Calculated properties

MnFe<sub>5</sub> in P-3m1
functional: r2SCAN meta-GGA
net magnetic moment μ: 2.02 Bohr magnetons per atom

GeSi<sub>3</sub> in Pmn2<sub>1</sub>, biaxially strained by +3% in the (010) plane
functional: GGA-PBEsol
cell volume per atom: 21.6 Å³/atom

In3GaAs4 in Amm2
functional: PET-OMat-S (machine-learned potential)
Voigt–Reuss–Hill shear modulus: 26.59 GPa
E<sub>VRH</sub>: 67.81 GPa
Poisson's ratio ν<sub>H</sub> in the Hill approximation: 0.275
empirically estimated Vickers hardness: 4.015 GPa
polycrystalline longitudinal sound velocity: 4.038 km/s
transverse acoustic velocity v<sub>T</sub> in polycrystalline form: 2.249 km/s

quartz (SiO<sub>2</sub>) in P3<sub>2</sub>21, biaxially strained by -0.8% in the (0001) plane
functional: r2SCAN meta-GGA
cell volume per atom: 12.5 Å³/atom
expt.: unstrained SiO2 (P3221): volume 12.58 Å³/atom (298 K, diffraction)

BaAl2TiO6 in R32
functional: rigid-ion Morse (force field)
cell volume per atom: 11.2 Å³/atom

rock salt SnSe in Fm-3m, biaxially strained by -0.8% in the (001) plane
functional: GGA-PBEsol
ρ: 6.366 g/cm³
mean nearest-neighbour distance: 2.945 Å
shortest Sn–neighbor distance in the first coordination shell: 2.945 Å
longest Sn–X distance (X = first-shell neighbor): 2.972 Å
out-of-plane strain ε<sub>⊥</sub> for the (001) orientation: 0.121 %
expt.: unstrained SnSe (orthorhombic distorted rock salt, Pnma): density 6.18 g/cm³ (300 K)

ScInO<sub>3</sub> in P6<sub>3</sub>/mmc
functional: GGA-PBE
cell volume per atom: 13.3 Å³/atom

CuCrS<sub>2</sub> in R-3m, uniaxial [0001] strain of -3%, laterally clamped
functional: GGA-PBEsol
m<sub>h</sub>* (harmonic average over directions): 0.473 m0
largest single-site spin moment (m<sub>max</sub>): 2.790 Bohr magnetons
energy relative to the unstrained structure: 16.12 meV/atom
stress along the uniaxial loading direction (positive for tension): -9.804 GPa
expt.: unstrained CuCrS2 (R3m): ordered moment 2.37 μB (for Cr, by neutron diffraction)